Calculations on NaLi5Zn3Se3S3 (space group P31m) with DFT (r2SCAN) yield a static dielectric constant ε0 of 10.8. With HSEsol, we obtain for Ba3SiO (space group P63/m) a static dielectric constant ε0 of 32.2. With r2SCANh, we obtain for LiAlAs2 (space group Pca21) a static dielectric constant ε0 of 17.8. With PBE0, we obtain for Lu2HfO5 (space group Cmcm) a static dielectric constant ε0 of 10.7. With PBEsol+U, we obtain for chromium titanium niobium oxide (CrTiNbO6) (space group P3) a static dielectric constant ε0 of 99.5. Calculations on monoclinic magnesium pyroborate with DFT (r2SCAN) yield a static dielectric constant ε0 of 6.7. In experiments on Mg2B2O5 (P-1), the static permittivity is 6.6 (polycrystal, 97% dense, dielectric resonator). Calculations on hafnium oxide (HfO2) (space group I4/m) with PBE0 yield a static dielectric constant ε0 of 13.2. In the lab, HfO2 (phase not stated) shows a static permittivity of 25 (gate dielectric). With DFT (r2SCAN), we obtain for Ca2Nb2O7 (space group Pna21) a static dielectric constant ε0 of 81.4. When Ca2Nb2O7 (monoclinic, P21) is measured, the static permittivity is 45 (constant strain, 11 component).